YScO3 (R3), neutral O vacancy (V_O) (site 1 of 2), periodic cell with 30 atoms
functional: GGA-PBEsol
calculated widest DOS gap near the Fermi level E_F: 2.818 eV
calculated highest occupied to lowest unoccupied eigenvalue gap: 0.707 eV
observed: YScO3 (phase not stated): band gap 5.8 eV (film, co-sputtered on Ge)

In2AsBi (I-42d), Ga atom occupying an In lattice site (Ga_In), sublattice concentration 1/16
functional: PBE0
remark: doubtful
calculated widest DOS gap near the Fermi level E_F: 1.021 eV
calculated highest occupied to lowest unoccupied eigenvalue gap: 1.021 eV

C-type Gd2O3, H atom occupying an O lattice site (H_O), sublattice concentration 1/24
functional: r2SCAN meta-GGA
calculated widest DOS gap near the Fermi level E_F: 2.944 eV
calculated highest occupied to lowest unoccupied eigenvalue gap: 0.775 eV
observed: undoped Gd2O3 (Ia-3): band gap 5.6 eV

Ga6AlP6As (R3m), In substituting for Ga (site 3 of 6), 1 in 18
functional: B3PW91
calculated widest DOS gap near the Fermi level E_F: 2.456 eV
calculated highest occupied to lowest unoccupied eigenvalue gap: 2.456 eV

La3LuO6 (Pm), N atom occupying an O lattice site (N_O) (site 1 of 6), sublattice concentration 1/18
functional: HSE06 hybrid DFT
calculated widest DOS gap near the Fermi level E_F: 2.299 eV
calculated highest occupied to lowest unoccupied eigenvalue gap: 2.299 eV
total magnetic moment per cell: 1 μ_B
highest spin magnetic moment among all atomic sites: 0.734 μ_B

SrSnO3 (Imma), Si atom occupying an O lattice site (Si_O) (3-fold site), sublattice concentration 1/18
functional: PBEsol+D3(BJ)
calculated widest DOS gap near the Fermi level E_F: 0.795 eV
calculated highest occupied to lowest unoccupied eigenvalue gap: 0.188 eV
observed: undoped SrSnO3 (Pnma): band gap 3.88 eV (powder, optical absorption edge)

GeSi2 (P63/mmc)
functional: HSE06 hybrid DFT
calculated widest DOS gap near the Fermi level E_F: 0.770 eV
calculated highest occupied to lowest unoccupied eigenvalue gap: 0.770 eV

ordered ZnS0.25Se0.25Te0.5 (Pmm2), neutral Te-on-Zn antisite defect (Te_Zn) (next to 2 Se and 2 Te), periodic cell with 32 atoms
functional: HISS
calculated widest DOS gap near the Fermi level E_F: 0.908 eV
calculated highest occupied to lowest unoccupied eigenvalue gap: 0.908 eV
total magnetic moment per cell: 2 μ_B
highest spin magnetic moment among all atomic sites: 0.668 μ_B

Rb4TlF5 (I4)
functional: HSE06 hybrid DFT
calculated widest DOS gap near the Fermi level E_F: 5.784 eV
calculated highest occupied to lowest unoccupied eigenvalue gap: 5.784 eV

SrCa2TeO6 (R-3), F atom occupying an O lattice site (F_O), sublattice concentration 1/18
functional: rMS-RPBEl
calculated widest DOS gap near the Fermi level E_F: 1.960 eV
calculated highest occupied to lowest unoccupied eigenvalue gap: 0.669 eV

Rb2CaZn2S4 (C2/m), neutral Rb interstitial, 36-atom cell
functional: HSE06 hybrid DFT
calculated widest DOS gap near the Fermi level E_F: 3.466 eV
calculated highest occupied to lowest unoccupied eigenvalue gap: 0.000 eV

Pb3SnS4 (Pmn21), neutral S vacancy (V_S) (site 1 of 3), periodic cell with 32 atoms
functional: GW (G0W0@r2SCAN)
calculated widest DOS gap near the Fermi level E_F: 0.620 eV
calculated highest occupied to lowest unoccupied eigenvalue gap: 0.620 eV

RaThN2 (P63/mmc), neutral N vacancy (V_N), periodic cell with 32 atoms
functional: r2SCAN meta-GGA
remark: doubtful
calculated widest DOS gap near the Fermi level E_F: 0.255 eV

ordered Zn0.9375Cd0.0625S0.625Te0.375 (P3m1), distant pair
functional: HSE06 hybrid DFT
calculated widest DOS gap near the Fermi level E_F: 1.135 eV
calculated highest occupied to lowest unoccupied eigenvalue gap: 1.135 eV
pairwise interaction energy ΔE_int (positive = repulsive): -0.040 eV

cubic ZnS, Cr atom occupying a Zn lattice site (Cr_Zn), sublattice concentration 1/16
functional: DFT-LDA
calculated widest DOS gap near the Fermi level E_F: 0.997 eV
calculated highest occupied to lowest unoccupied eigenvalue gap: 0.000 eV
observed: undoped ZnS (β, F-43m): band gap 3.6 eV (0 K)

SiN2 (Pa-3), Ge substituting for Si, 1 in 8
functional: r2SCAN meta-GGA
calculated widest DOS gap near the Fermi level E_F: 4.896 eV
calculated highest occupied to lowest unoccupied eigenvalue gap: 4.896 eV

ordered Al0.5Ga0.5N (P3m1), Sn atom occupying a Ga lattice site (Sn_Ga), sublattice concentration 1/9
functional: WC
calculated widest DOS gap near the Fermi level E_F: 2.395 eV
calculated highest occupied to lowest unoccupied eigenvalue gap: 0.000 eV

Ga2TeSe (P63mc), under +0.8% of biaxial strain in the (0001) plane
functional: r2SCAN+rVV10
calculated widest DOS gap near the Fermi level E_F: 0.629 eV
calculated highest occupied to lowest unoccupied eigenvalue gap: 0.629 eV
observed: GaTe0.5Se0.5 (alloy, monoclinic, C2/m): band gap 1.8 eV (nanostructure, photoluminescence)

ordered Rb0.8K0.2H (R-3m), neutral H vacancy (V_H) (site 2 of 3), periodic cell with 40 atoms
functional: HSE06 hybrid DFT
calculated widest DOS gap near the Fermi level E_F: 2.566 eV
calculated highest occupied to lowest unoccupied eigenvalue gap: 1.014 eV
total magnetic moment per cell: 1 μ_B
highest spin magnetic moment among all atomic sites: 0.016 μ_B

Ca2Ta2O7 (Fd-3m)
functional: HSE06 hybrid DFT
calculated widest DOS gap near the Fermi level E_F: 3.847 eV
calculated highest occupied to lowest unoccupied eigenvalue gap: 3.847 eV

MgZnO2 (Pmc21)
functional: r2SCAN0
calculated widest DOS gap near the Fermi level E_F: 4.920 eV
calculated highest occupied to lowest unoccupied eigenvalue gap: 4.920 eV
observed: MgZnO2 (alloy, P63mc): band gap 4.5 eV (film)

CsMgTlCl6 (P312), Se substituting for Cl, 1 in 18
functional: AM05
calculated widest DOS gap near the Fermi level E_F: 2.846 eV
calculated highest occupied to lowest unoccupied eigenvalue gap: 0.368 eV

ordered Ba0.5Sr0.25Ca0.25Te (P2/m), As atom occupying a Te lattice site (As_Te) (next to 3 Ba, 2 Ca and 1 Sr), with 12.5% arsenic
functional: GGA-PBEsol
remark: doubtful: the moment doesn't fit the electron count, so bands are partly filled on this k-mesh
calculated widest DOS gap near the Fermi level E_F: 1.017 eV
calculated highest occupied to lowest unoccupied eigenvalue gap: 0.000 eV

ordered In0.5Ga0.375Al0.125N (Cmm2), As atom occupying a N lattice site (As_N) (next to 3 Ga and 1 In), sublattice concentration 1/16
functional: r2SCAN0
calculated widest DOS gap near the Fermi level E_F: 1.638 eV
calculated highest occupied to lowest unoccupied eigenvalue gap: 1.638 eV